DFT results

Co3Ni4Sn4 (P3m1) / revTPSS / density of states within about 0.4 eV of the Fermi level 0.925 states/eV per atom / spin polarisation near the Fermi level 0.62 % / largest spin moment on one atom 0.686 μB
HfNbN2 (P-1) / rSCAN / density of states within about 0.4 eV of the Fermi level 0.230 states/eV per atom
Zn6As3BrCl2 (P31m), on the lattice of Zn6P3BrCl2 / PBE+D3(BJ) / density of states within about 0.4 eV of the Fermi level 0.102 states/eV per atom
HfTi2TaN4 (P3m1), +3.6% shear strain between [0001] and [1-100] / PBE / density of states within about 0.4 eV of the Fermi level 0.378 states/eV per atom / energy relative to the unstrained cell 4.317 meV/atom / shear stress 3.656 GPa
HfCo6Ge6 (P6/mmm) / PBEsol / density of states within about 0.4 eV of the Fermi level 0.757 states/eV per atom
Al2B4N3P3 (Cm) / PBEsol / density of states within about 0.4 eV of the Fermi level 0.092 states/eV per atom
NbTa2MoS8 (P-6m2) / MS2 (remark: doubtful) / density of states within about 0.4 eV of the Fermi level 0.480 states/eV per atom
Ru3NiSi8 (Cmmm) / PBE / density of states within about 0.4 eV of the Fermi level 0.465 states/eV per atom
TaIrO4 (Pmn2_1) / PBE / density of states within about 0.4 eV of the Fermi level 0.351 states/eV per atom
YCo3 (R-3m) / PBEsol / density of states within about 0.4 eV of the Fermi level 1.351 states/eV per atom / spin polarisation near the Fermi level -54.47 % / largest spin moment on one atom 1.394 μB [experimental value: ordered moment 0.55 μB (single crystal, for Co, polarised neutron diffraction)]
Ta5P6 (P6_3/mcm) / PW91 / density of states within about 0.4 eV of the Fermi level 0.419 states/eV per atom
NaSn2 (Fd-3m) / PBE (remark: doubtful) / density of states within about 0.4 eV of the Fermi level 0.578 states/eV per atom
TaSi7C4Ge4 (P3m1) / PBE / density of states within about 0.4 eV of the Fermi level 0.277 states/eV per atom
ZrTi3Se8 (C222) / SCAN / density of states within about 0.4 eV of the Fermi level 0.279 states/eV per atom
NbCo (Pm-3m), +1% uniaxial strain along [111] / rSCAN / density of states within about 0.4 eV of the Fermi level 0.567 states/eV per atom / largest spin moment on one atom 1.578 μB
TaMn2 Laves phase / TPSS (remark: doubtful: the average over energy may be far from the value at the Fermi level itself, and can even change the other way) / density of states within about 0.4 eV of the Fermi level 1.401 states/eV per atom